First-principles data

According to mBEEF, tetragonal NaCa$_{2}$AsO in P4/mmm has an average volume per atom of 19.8 A^3/atom.
According to DFT (r2SCAN), orthorhombic K$_{2}$PdCl$_{3}$Br in Amm2 has an average volume per atom of 30.3 A^3/atom.
According to DFT (PBEsol), orthorhombic SrEuIr$_{4}$Ge$_{4}$ in Cmmm has an average volume per atom of 18.2 A^3/atom.
According to PET-OMat-S (machine-learned potential), orthorhombic ordered Ga$_{0.2}$Al$_{0.8}$N in Immm (uniaxial [010] strain of -1.5%) has an average volume per atom of 8.6 A^3/atom.
Experimentally, YGa2 (P6/mmm) has a volume of 21.10 Å³/atom (diffraction). According to DFT (PBEsol), hexagonal YGa$_{2}$ in P6/mmm has an average volume per atom of 20.2 A^3/atom.
According to DFT (r2SCAN), chalcopyrite ZnGeSb$_{2}$ in I$\bar{4}$2d ((001) plane strained biaxially by +1.5%) has an average volume per atom of 28.9 A^3/atom.
As measured, ZnSnAs2 (I-42d) has a volume of 25.04 Å³/atom (diffraction). According to PET-OMat-S (machine-learned potential), ZnSnAs2 in P-4m2 has an average volume per atom of 26.3 A^3/atom.
At the DFT (PBEsol) level, cubic ZrPtNi$_{4}$ in F$\bar{4}$3m (pressurized to 5 GPa) shows an average volume per atom of 12.2 A^3/atom.
According to hybrid DFT (HSE06), orthorhombic Pb$_{3}$SO$_{4}$I$_{2}$ in Amm2 has an average volume per atom of 21.9 A^3/atom.
At the rVV10 level, Ca2HgI4 in R-3m shows an average volume per atom of 40.3 A^3/atom.
According to DFT (r2SCAN), Ga4In2PSb5 in P3m1 (+2.4% biaxial strain in the (11-20) plane) has an average volume per atom of 30.5 A^3/atom.
Measurements on S (Fddd) at ambient pressure find a volume of 25.52 Å³/atom (diffraction). According to r2SCAN+D3(BJ), orthorhombic sulfur in Cmcm (pressurized to 4 GPa) has an average volume per atom of 20.5 A^3/atom.
At the DFT (PBEsol) level, orthorhombic Sn$_{2}$Si in Imma shows an average volume per atom of 29.0 A^3/atom.
According to hybrid DFT (HSE06), orthorhombic Ta$_{5}$V in Cmmm ((010) plane strained biaxially by +2.25%) has an average volume per atom of 17.7 A^3/atom.
At the r2SCAN+D3(BJ) level, tetragonal Cu$_{2}$Bi$_{2}$O$_{2}$SSe in P4mm (uniaxial [001] strain of +1.2%) shows an average volume per atom of 16.5 A^3/atom.
According to hybrid DFT (HSE06), CGe2Pb5 in I-42m has an average volume per atom of 29.8 A^3/atom.
According to PET-OMat-S (machine-learned potential), orthorhombic AgAuSn$_{8}$ in C222 ((100) plane strained biaxially by -2%) has an average volume per atom of 26.2 A^3/atom.
At the DFT (r2SCAN) level, orthorhombic VCr$_{3}$B$_{2}$ in Fmm2 shows an average volume per atom of 9.5 A^3/atom.
At the DFT (r2SCAN) level, tetragonal LaLuCu$_{2}$O$_{2}$Se$_{2}$ in P4mm (uniaxial [100] strain of -1.6%) shows an average volume per atom of 16.9 A^3/atom.
According to DFT (PBEsol), TiMo2Si2C5 in R3m has an average volume per atom of 11.6 A^3/atom.
According to GFN1-xTB (tight binding), Ga4NP2As in P-4m2 has an average volume per atom of 20.3 A^3/atom.
At the DFT (PBEsol) level, tetragonal Ca$_{2}$LaSc in P4mm shows an average volume per atom of 34.3 A^3/atom.
At the hybrid DFT (HSE06) level, tetragonal Li$_{2}$ZnAsS$_{4}$ in I$\bar{4}$2m shows an average volume per atom of 20.6 A^3/atom.
At the PBEsol+D3 level, AsPTe3 in P2/m shows an average volume per atom of 26.1 A^3/atom.
At the MS-PBEl level, orthorhombic In$_{4}$AlP$_{2}$N$_{3}$ in Imm2 shows an average volume per atom of 18.3 A^3/atom.
At the r2SCAN+SOC level, tetragonal WCu$_{4}$Al$_{3}$ in P4/mmm shows an average volume per atom of 13.0 A^3/atom.
According to LDA+SOC, tetragonal La$_{2}$PSe in P4/mmm has an average volume per atom of 26.4 A^3/atom.
According to HISS, monoclinic ordered CaCu$_{2}$Se$_{0.5}$S$_{1.5}$ in Cm has an average volume per atom of 18.1 A^3/atom.
According to DFT (r2SCAN), orthorhombic ordered Sc$_{0.25}$Ga$_{0.5}$Al$_{0.25}$N in Pmm2 (uniaxial [100] strain of +1%) has an average volume per atom of 11.9 A^3/atom.
According to r2SCAN+D3(BJ)-ATM, CdSnPAs in I212121 has an average volume per atom of 26.6 A^3/atom.
At the DFT (PBEsol) level, HfZrLiZn in P4mm shows an average volume per atom of 17.6 A^3/atom.
In the lab, LiRhAl2 (Fm-3m) shows a volume of 13.35 Å³/atom (diffraction). At the DFT (PBEsol) level, cubic LiRhAl$_{2}$ in Fm$\bar{3}$m shows an average volume per atom of 13.4 A^3/atom.